Calculated properties

At the MACE-MPA-0 (machine-learned potential) level, CoNbSi (P-62m, hexagonal) shows a mean atomic volume of 13.4 Å3/atom.
At the PBEsol level, Ga_Pd^{×} in Ga2PdRu (Fm-3m, cubic) (relative to the pure elements, supercell of 32 atoms) shows an energy of formation of 2.53 eV.
According to PET-OMat-S (machine-learned potential), Rh4VMg3 (R-3m, rhombohedral) has a bulk modulus B of 139 GPa.
At the r²SCAN level, SnRh3(100) surface (I4/mmm, tetragonal) (5.9 Å thick film) shows a workfunction of 4.71 eV.
According to PBEsol+SOC, Rb substituting for Cs in Cs2SrCdAs2 (P-4m2) (1 in 8) has a substitution energy of 0.11 eV.
At the HSE06 level, ScBaSi(100) surface (P4/nmm, tetragonal) (4.8 Å thick film) shows a calculated E_gap of 0.00 eV.
At the LDA level, Mo2Zn9Al3 (P-3m1) shows an average DOS within approximately ±0.4 eV of the Fermi level of 0.274 states/eV per atom.
According to PBEsol, TaNb2CrN2 (P4/nmm) has a stiffness matrix element C33 of 447.0 GPa, a stiffness matrix element C44 of 101.7 GPa, a VRH Poisson's ratio of 0.311, a polycrystalline longitudinal sound velocity of 6.616 km/s, a speed of sound (shear waves, polycrystal) of 3.462 km/s and an elastic-constant Debye temperature TD of 504.5 K.
According to HSE12s, H_O in scheelite-type calcium molybdenum oxide (I4_1/a, tetragonal) (on 1 of 16 sublattice sites) has a calculated largest gap near EF of 2.654 eV, a calculated energy gap between occupied and unoccupied states of 2.571 eV, a total spin moment per cell of 1 μ_B and a largest local spin magnetic moment μ_spin of 0.490 μ_B. In experiments on undoped CaMoO4 (I41/a), the band gap is 3.87 eV (powder, optical band gap).
According to r2SCAN+D3(BJ), Au2Ti (I4/mmm, tetragonal) has an average DOS within approximately ±0.4 eV of the Fermi level of 0.496 states/eV per atom, a spin polarization around the Fermi energy of 42.24 % and a largest local spin magnetic moment μ_spin of 0.471 μ_B.
At the PBEsol level, the (010) surface of Pb5SSe3Te (Cm) (8.7 Å film) shows a surface energy of 0.35 J/m².
According to r²SCAN, Na_Sr in Ag5Sr (F-43m, cubic) (on 1 of 4 sublattice sites) has an average DOS within approximately ±0.4 eV of the Fermi level of 0.332 states/eV per atom.
At the r²SCAN level, VTa3(110) surface (Fm-3m, cubic) (4.5 Å thick film) shows a surface energy of 2.49 J/m².
According to r²SCAN, W_V (site 1 of 3) in V3Ta2TiC3 (P3m1, trigonal) (on 1 of 12 sublattice sites) has an average DOS within approximately ±0.4 eV of the Fermi level of 0.530 states/eV per atom.
According to r2SCAN+rVV10, PdMnTe2 (R3m, rhombohedral) has an a-axis length of 4.120 Å and a unit-cell edge length c of 20.91 Å.
According to r²SCAN, a neutral vanadium-on-Zn antisite defect in ZnV2N (R-3m, rhombohedral) (28-atom supercell) has an average DOS within approximately ±0.4 eV of the Fermi level of 0.594 states/eV per atom.
According to TASK, the (100) surface of NbSiSb (P4/nmm) (5.4 Å film) has an average DOS within approximately ±0.2 eV of the Fermi level of 0.553 states/eV per atom.
At the LDA level, Sr3CaGe2S8 (C2) shows an electron band mass of 0.59 m₀.
According to r²SCAN, As_Sn (next to 2 Ge and 2 Si) in SnGe4Si (P1, triclinic) (on 1 of 4 sublattice sites) has a substitution energy of 0.37 eV.
According to r²SCAN, TiAlSiN(10-10) surface (P6_3mc, hexagonal) (9.8 Å thick film) (remark: doubtful: a label or description may not fit the structure that was computed) has a calculated E_gap of 0.00 eV.
According to r²SCAN, a neutral Ga-on-Zn antisite in Ca2ZnGa6 (C2/m) (36-atom cell) has a mean outward displacement of first-shell atoms from the defect site of 0.043 Å and a maximum atomic displacement in the host lattice of 0.069 Å.
At the HSE03 level, AlTa3C2 MAX phase shows an average DOS within approximately ±0.4 eV of the Fermi level of 0.141 states/eV per atom.
At the r²SCAN level, Hf_Zr in Al3FeZr3Si2 (P-62m, hexagonal) (Hf doping level: 11.1%) shows an a-axis length of 6.595 Å, a unit-cell edge length c of 3.923 Å, an avg. dopant–NN distance (11 neighbors) of 2.917 Å and an atomic volume change ΔΩ/Ω0 of -0.280 %.
At the mBEEF level, CdMgSSe(010) surface (Pm, monoclinic) (14.6 Å thick film) shows an ionization energy of 6.50 eV.
At the AM05 level, the (001) surface of SrCa4Au2 (P21/m) (8.1 Å film) (remark: doubtful: it includes the strain energy of another functional's geometry) shows a surface energy of 0.74 J/m².
According to PBEsol, AgNiMg2 (P4/mmm, tetragonal) has a bulk modulus B of 83 GPa.
According to HLE17, F substituting for B in Ta3B2 (P4/mbm) (1 in 12) has an average DOS within approximately ±0.4 eV of the Fermi level of 0.313 states/eV per atom.
At the r²SCAN level, a (010)-oriented film of MgSiPAs (~8 Å thick ({110} of the parent tetragonal lattice), outermost As replaced by Sb) shows an ionization energy of 5.25 eV.
At the HSE06 level, Ni7Ti5(10-10) surface (P-3m1, trigonal) (12.4 Å thick film) shows a calculated E_gap of 0.00 eV.
At the PBEsol level, As substituting for Sn in Mg6GaSn (P4/mmm) (1 in 8) shows an average DOS within approximately ±0.4 eV of the Fermi level of 0.368 states/eV per atom.
At the HSE06 level, Ti2Se(100) surface (C2/m, monoclinic) (13.7 Å thick film) shows a calculated E_gap of 0.00 eV.
According to PBEsol, Hg2SiGeO6 (R-3, rhombohedral) has an onset of the high-absorption region (α ≥ 10/μm) of 3.001 eV, a R(589 nm) of 20.54 %, an index of refraction n for 589 nm light of 2.646, an extinction coefficient k at 589 nm of 0.159, an index of refraction n for 193 nm light of 2.189 and an extinction coefficient k at 193 nm of 0.871.